Computed values

At the revPBE+U level, Pb2MgMoO6 (space group Fm-3m) shows an average volume per atom of 13 Å³ per atom.

At the DFT (r2SCAN) level, Cs3AuSe (space group P63/mmc) (on the lattice of Cs3AuS) shows a theoretical energy gap of 1.8 eV.

At the DFT (PBEsol) level, ordered In0.5Al0.5Sb (space group Pmn21) (-0.75% biaxial strain in the (100) plane) shows an average volume per atom of 31 Å³ per atom.

According to SevenNet-l3i5 (machine-learned potential), Sn2GaNbO6 (space group P4/mmm) (remark: without LO-TO splitting) has a maximum zone-center phonon frequency (no LO-TO splitting) of 707 cm-1.

At the RPBE level, zinc-blende aluminium phosphide (space group F-43m) (+2.25% biaxial strain in the (001) plane, other dimensions held) shows a theoretical energy gap of 1.7 eV. Measurements on unstrained AlP (F-43m) find a band gap of 2.42 eV (298 K).

At the PET-OMat-S (machine-learned potential) level, rock-salt indium(II) telluride (at 1 GPa) shows an average volume per atom of 31 Å³ per atom. In the lab, InTe (Fm-3m) at ambient pressure shows a volume of 29.22 Å³/atom (diffraction).

At the rigid-ion Morse (force field) level, Ca2ZrSnO6 (space group P4/mmm) shows a bulk modulus B of 171 GPa.

According to HSE06@PBE, ordered Mg0.75Zn0.25O (space group Imm2) (-1% uniaxial strain along [100]) has a theoretical energy gap of 4.1 eV.

At the SCAN level, W3Ge2Si4 (space group Cm) shows a density of states within about 0.2 eV of the Fermi energy of 0.090 states/eV per atom.

At the DFT (PBEsol) level, cubic LaAlO3 (space group Pm-3m) (-3% uniaxial strain along [111]) shows a theoretical lowest direct bandgap of 3.313 eV. In the lab, unstrained LaAlO3 (R-3c) shows a band gap of 5.6 eV (single crystal, optical measurement).

According to DFT (LDA), Mg2CdWTe6 (space group Imm2) (remark: doubtful) has a density of states within about 0.2 eV of the Fermi energy of 0.224 states/eV per atom.

At the DFT (PBEsol) level, NbMoCSi (space group R3m) shows a ΔE_f of -0.3 eV atom⁻¹.

At the DFT (PBE) level, CaF2-type nickel disilicide (-3% uniaxial strain along [001], other dimensions held) shows a density of states within about 0.2 eV of the Fermi energy of 0.288 states/eV per atom and an average Fermi velocity of 6.358 10⁵ m/s.

According to DFT (PBEsol), wurtzite GaSb (space group P63mc) has an a-axis length of 4.309 Å, a unit cell dimension c of 7.103 Å, a theoretical density of 5.568 g/cm3 and an average nearest-neighbor distance ⟨d_NN⟩ of 2.644 Å. Experiment gives GaSb (F-43m) a density of 5.61 g/cm³ (300 K).

According to DFT (PBEsol), RuPt2Ni3Si6 (space group P4mm) has a net magnetic moment μ of 0.0 μB per atom.

At the DFT (r2SCAN) level, a 2D sheet of Al3TeSeS shows a ΔE_f of -0.7 eV atom⁻¹.

According to DFT (r2SCAN), RuCuAl12 (space group Amm2) (at 5 GPa) has a density of states within about 0.4 eV of the Fermi energy of 0.371 states/eV per atom.

According to DFT (PBEsol), Ga3PAsSb (space group P3m1) (on the lattice of In3PAsSb) (remark: doubtful) has a G_H of 18.34 GPa, an isotropic Young's modulus in the Voigt–Reuss–Hill (VRH) scheme of 41.61 GPa, a C11 of 43.44 GPa, a C12 of 15.53 GPa, a C13 of -1.23 GPa and a C33 of 57.65 GPa.

At the DFT (PBEsol) level, YLuO3 (space group P3m1) shows an average volume per atom of 13 Å³ per atom.

At the rSCAN level, ordered Hf0.5Zr0.5SeTe (space group P-3m1) (+1.5% biaxial strain in the (0001) plane) shows a theoretical energy gap of 0.0 eV.

At the DFT (PBEsol) level, Sn2Ge5Si5 (space group P3m1) (+3% uniaxial strain along [11-20]) shows an average volume per atom of 24 Å³ per atom.

At the DFT (PBE) level, Hf2CuAl (space group P3m1) shows a density of states within about 0.2 eV of the Fermi energy of 0.640 states/eV per atom, an average Fermi velocity of 3.235 10⁵ m/s, a direction-averaged Drude plasma frequency of 3.425 eV, an in-plane Drude plasma frequency of 3.785 eV, a bare c-axis plasma frequency ω_p,c of 2.554 eV and a product of resistivity and electron mean free path, averaged over directions of 15.99 10⁻¹⁶ Ω m².

According to MACE-MPA-0 (machine-learned potential), Ru2PtAgAl (space group I4mm) (+4.5% uniaxial strain along [110]) has an E(ε) − E(0) of 12.63 meV atom⁻¹ and a uniaxial normal stress (compression negative) of 5.726 GPa.

According to r2SCAN+rVV10, Al2B4N5As (space group Cm) (remark: doubtful: the cells may differ in a second way, such as a distortion that only some of them made, so their differences needn't come from the stated change) has a mean distance d_avg of the 3 nearest atoms from the As site of 2.052 Å.